Calculations on Mg2ScCrO6 (C2/m) with r²SCAN yield a density of states within about 0.2 eV of the Fermi level of 0.119 states/eV per atom, a spin polarisation near the Fermi level of 100 % and a largest spin moment on one atom of 1.350 μB.

With MACE-MPA-0 (machine-learned potential), we obtain for trigonal Cd₅HgS₅Te (P3m1) a bulk modulus of 45 GPa.

With HSE, we obtain for monoclinic Ba₂OS (C2/m) (P2/m configuration, 25% heteroatomic pairs) a calculated band gap of 3.24 eV.

With r²SCAN, we obtain for CrPd2Cu6 (C2/m) a density of states within about 0.2 eV of the Fermi level of 0.396 states/eV per atom, a spin polarisation near the Fermi level of 19.52 % and a largest spin moment on one atom of 3.427 μB.

Calculations on rhombohedral Fe₃InMg₂ (R3̄m) with GGA-PBEsol (remark: without LO-TO splitting) yield a highest zone-center phonon of 295 cm-1.

Calculations on monoclinic B₂OTi₃ (C2/m) with TM (remark: doubtful: it includes the strain energy of another functional's geometry) yield a formation energy of -1.29 eV/atom.

Calculations on hexagonal OSr (P6₃/mmc) (ε_biax = -1% in the (112̄0) plane) with GGA-PBEsol yield a volume of 16.4 Å³/atom. In experiments on unstrained OSr (Fm-3m), the volume is 14.99 Å³/atom (diffraction).

With GGA-PBEsol, we obtain for tetragonal CaS₂Sn (P4/nmm) (relaxed from the Pmn2_1 phase) a density of 3.975 g/cm³, a mean distance to the nearest neighbour of 2.816 Å, a lattice constant a of 4.029 Å, a lattice constant c of 11.47 Å and a shortest distance from Sn to another atom of 2.846 Å.